First-principles data

Task: estimate the PBE+D3(BJ) result for trigonal TaMoS$_3$Se (space group P3m1).
Answer: mean atomic volume 18.7 Å3/atom

Q: What does PBE give for tetragonal CsPbClBr$_2$ (space group P4/mmm)?
A: The mean atomic volume is 41.3 Å3/atom.

Task: estimate the GFN1-xTB (tight binding) result for alpha-silicon nitride (space group P31c) ((0001) in-plane biaxial strain of +1.6%).
Answer: mean atomic volume 11.7 Å3/atom
Measurements on unstrained Si3N4 (P31c) find a volume of 10.49 Å³/atom (diffraction).

Task: estimate the r2SCAN result for tetragonal ordered Sc$_{0.5}$In$_{0.5}$N (space group P4/mmm).
Answer: mean atomic volume 12.0 Å3/atom

Q: What does PBE give for Ag5PdSn2 (space group Pmm2)?
A: The mean atomic volume is 18.8 Å3/atom.

Task: estimate the MEAM (force field) result for PdNi7 (space group P2/m) (+3% biaxial strain in the (001) plane).
Answer: mean atomic volume 12.0 Å3/atom

Q: What does PET-OMAD-S (machine-learned potential) give for hexagonal ordered Mo$_{0.5}$W$_{0.5}$N (space group P$\bar{6}$m2) (P$\bar{6}$m2-type order, 12% pairs of dissimilar atoms)?
A: The mean atomic volume is 9.9 Å3/atom.

Q: What does PBE+D3 give for rhombohedral CuCNO (space group R3m)?
A: The mean atomic volume is 12.6 Å3/atom.